DFT results

When Y2RuGa4Si2 (I4/mmm) is calculated with r²SCAN, the volume is 18.9 Å³ per atom.
When karrooite (MgTi2O5) (Cmcm) is calculated with r²SCAN, the strongest infrared line is 421 cm⁻¹, the strength of the strongest infrared line is 3464 km/mol per formula unit, the strength per volume of all the infrared lines is 126.99 km/mol per Å³, the share of the strongest infrared line in the strength of all is 30 % and the highest vibration at Γ, without the longitudinal shift is 790 cm⁻¹. In the lab, MgTi2O5 (Cmcm) shows a highest zone-centre phonon of 784 cm⁻¹ (at room temperature, by Raman spectroscopy, on a powder).
When tetragonal AgZnGaTe3 (I-42d) is calculated with r²SCAN, the volume is 29.9 Å³ per atom.
When orthorhombic BaZn3Al2 (Cmcm) is calculated with r²SCAN, the net magnetic moment is 0.00 μB per atom.
We ran r²SCAN on orthorhombic BaZn2Sb2 (Pnma) and found that its density is 6.09 g/cm³, its energy above competing phases is -65 meV/atom and its cohesive energy is 2.69 eV/atom.
We ran r2SCAN+rVV10 on the (11-1) surface of Ba3Ge2N2 (P21/m) and found that its work function is 1.92 eV.
When ErCrO4 (I41/a) is calculated with r2SCAN+U (remark: 4f levels left out), the calculated least direct gap is 0.89 eV.
We ran r²SCAN on scheelite-type neodymium arsenate and found that its volume is 12.7 Å³ per atom.